PET-MAD-S 1.6 (machine-learned potential) predicts that As4 Ga3 In2 Sb1 [I-4m2, tetragonal] has an atomic volume of 26.1 Å^3/atom. r2SCAN+D3(BJ)-ATM predicts that Mo1 O6 Zn3 [R3, rhombohedral] (+2% biaxial strain in the (0001) plane) has an atomic volume of 11.1 Å^3/atom. MS-PBEl predicts that Ba1 Ga1 Rh2 [R-3m, rhombohedral] has an atomic volume of 24.0 Å^3/atom. GGA-PBEsol gives Ge1 Mg2 Si1 Sr2 [P4mm, tetragonal] (-0.75% uniaxial strain along [110]) an atomic volume of 25.2 Å^3/atom. PET-OMat-S (machine-learned potential) gives Nb1 S1 [Cm, monoclinic] an atomic volume of 16.9 Å^3/atom. In experiments on Nb1 S1 (P-6m2), the volume is 15.55 Å³/atom (diffraction). HISS predicts that B8 Nb1 V1 [C2/m, monoclinic] (at 3 GPa) has an atomic volume of 8.2 Å^3/atom. MACE-MPA-0 (machine-learned potential) predicts that Ga1 Mn3 N1 [Pm-3m, cubic] has an atomic volume of 11.0 Å^3/atom. Measurements on Ga1 Mn3 N1 (Pm-3m) find a volume of 11.85 Å³/atom (diffraction). MACE-MPA-0 (machine-learned potential) gives Cd1 Mg2 O4 Zn1 [R3m, rhombohedral] an atomic volume of 10.7 Å^3/atom. LDA gives Ge1 Sc1 [Cmcm, orthorhombic] an atomic volume of 18.0 Å^3/atom. r²SCAN predicts that Al3 As1 Ga1 N3 [P3m1, trigonal] (-1.6% biaxial strain in the (0001) plane) has an atomic volume of 12.9 Å^3/atom. PET-OMat-S (machine-learned potential) gives Bi1 Cs2 Mg2 Sb1 [P4mm, tetragonal] an atomic volume of 38.7 Å^3/atom. r2SCAN-L predicts that Cu3Au-type PdCu3 (at 4.5 GPa) has an atomic volume of 12.3 Å^3/atom. When PdCu3 (Pm-3m) at ambient pressure is measured, the volume is 12.56 Å³/atom (diffraction). r²SCAN predicts that Br1 Cs1 H1 O1 Rb1 [Cm, monoclinic] has an atomic volume of 29.2 Å^3/atom. GGA-PBEsol gives HgSnSe2 [P4/mmm] an atomic volume of 24.4 Å^3/atom. HSE gives Mo1 N1 [P63/mmc, hexagonal] (-0.75% uniaxial strain along [0001]) an atomic volume of 9.7 Å^3/atom. Experimentally, unstrained Mo1 N1 (P63mc) has a volume of 10.01 Å³/atom (diffraction). SevenNet-0 (machine-learned potential) predicts that Al2 Ga2 In3 P7 [Imm2, orthorhombic] has an atomic volume of 23.0 Å^3/atom.